compound & space group & system & method & remark & result & measured \\
\hline
Ba2 La1 Ni3 O7 & #47 & - & DFT (PBE) & - & density of states within about 0.4 eV of the Fermi level 0.636 states/eV per atom; spin polarisation near the Fermi level -41.10 %; largest spin moment on one atom 0.628 μB & - \\
Ga6 In1 P2 Sb5 & #160 & on the lattice of InGa6As2Sb5 & DFT (PBEsol) & - & mean distance to the nearest neighbour 2.568 Å; mean distance from the P site to its 4 nearest neighbours 2.512 Å & - \\
titanium dioxide & #29 & on the lattice of HfO2 & DFT (r2SCAN) & - & computed band gap 2.22 eV & unstrained TiO2 (phase not stated): band gap = 3.2 eV (bulk) \\
ScPO4 & I-4 & +2.4% biaxial strain in the (001) plane & DFT (PBE) & doubtful & electron effective mass 1.05 electron masses & - \\
Cs2 F6 Pd1 & #225 & on the lattice of Rb2PdF6 & DFT (PBEsol) & - & computed smallest direct gap 2.243 eV & - \\
39R-SiC & R3m & +1.5% uniaxial strain along [0001] & CHGNet 0.3.0 (machine-learned potential) & - & volume 10.5 Å³ per atom & unstrained SiC (P3m1): volume = 10.33 Å³/atom (diffraction) \\
BaGaGeH & P3m1 & +4.5% biaxial strain in the (11-20) plane & DFT (PBE) & - & volume 23.3 Å³ per atom & - \\
Gd1 In1 Pt4 & #216 & +1.5% biaxial strain in the (001) plane & WC & - & magnetic moment 1.16 μB per atom & - \\
Ge3 Si2 Sn1 & #156 & -1% uniaxial strain along [0001] & GFN1-xTB (tight binding) & - & volume 24.5 Å³ per atom & - \\
In1 N3 Y2 & #164 & - & DFT (LDA) & without LO-TO splitting & highest zone-center phonon 571 cm⁻¹ & - \\
Bi4 Ga1 In3 & #25 & +2.4% biaxial strain in the (100) plane, other dimensions held & DFT (PBEsol) & - & mean distance to the nearest neighbour 3.084 Å; shortest distance from Bi to its first shell of neighbours 3.047 Å; longest distance from Bi to its first shell of neighbours 4.021 Å & - \\
nickel bromide & #166 & - & WC & - & computed band gap 0.51 eV & band gap = 3.5 eV (single crystal, 100 K, photoconductivity) \\
Pt1 Y2 Zn1 & #123 & - & DFT (PBE) & - & lattice constant a 3.554 Å; lattice constant c 7.021 Å; density 8.209 g/cm³; mean distance to the nearest neighbour 3.044 Å; shortest distance from Zn to its first shell of neighbours 3.109 Å; longest distance from Zn to its first shell of neighbours 3.109 Å & - \\
Ga2 Nb1 O8 Sb1 & #8 & - & DFT (PBEsol) & - & static dielectric constant 15.6 & - \\
gallium phosphide & #166 & +3.6% biaxial strain in the (0001) plane & GW (G₀W₀@PBE) & - & computed band gap 1.21 eV & unstrained GaP (F-43m): band gap = 2.26 eV (approximate) \\
Cu6ZnGe & P-6m2 & +2% uniaxial strain along [0001] & DFT (PBEsol) & - & mean transverse strain -0.490 % & - \\